PBE predicts that U4Ru7Sb6 [Im-3m] has a maximum local moment m$_{max}$ of 1.86 μ_B, a volume magnetization μ$_{0M}$ of 0.00 T, an abs(P(E$_{F}$)) of 0.0 % and an energy gain of the FM state over the most stable alternative spin configuration of -5 meV per magnetic atom. r²SCAN predicts that Li8GeO6 [P63cm] has a cell volume per atom of 9.2 Å³/atom. In experiments on it, the volume is 9.37 Å³/atom (diffraction). r2SCAN+U+rVV10 predicts that MnZrBr6 [R-3] has a net magnetization of 0.00 μB/atom. r²SCAN gives Ga3 Ru2 [I4/mmm, No. 139] (no spin) a compression modulus of 192 GPa. r2SCAN+rVV10 predicts that Ba(OH)F·H$_{2}$O [Pmc2$_{1}$, No. 26] has a ΔE$_{f}$ of -2.07 eV atom⁻¹. r2SCAN+D4 gives Cl3 F3 S1 [I$\bar{4}$, No. 82] a density of 1.86 g/cc and an E$_{hull}$ (compound itself excluded from the hull) of 77 meV/atom. r2SCAN+U+rVV10 gives WOBr2 [Immm] a net magnetization of 0.00 μB/atom. PBE predicts that MgFe2Ge2 [I4/mmm] has a ΔE$_{f}$ of -0.05 eV atom⁻¹. r2SCAN+D4 predicts that Br5 Si2 [P$\bar{1}$, No. 2] has a net magnetization of 0.00 μB/atom. r²SCAN predicts that LiAlS$_{2}$ (lithium aluminum disulfide) [Pmc2$_{1}$, No. 26] has a cell volume per atom of 19.7 Å³/atom. HSE06 predicts that Li$_{2}$O$_{2}$ (lithium peroxide) [P2$_{1}$/c, No. 14] has a calculated smallest direct gap of 5.24 eV. Experimentally, Li2O2 (P63/mmc) has an optical gap of 3.0 eV (powder, 295 K, UV/Vis diffuse reflectance). HSE06 predicts that NaMgN [P4/nmm] has a calculated smallest direct gap of 1.91 eV.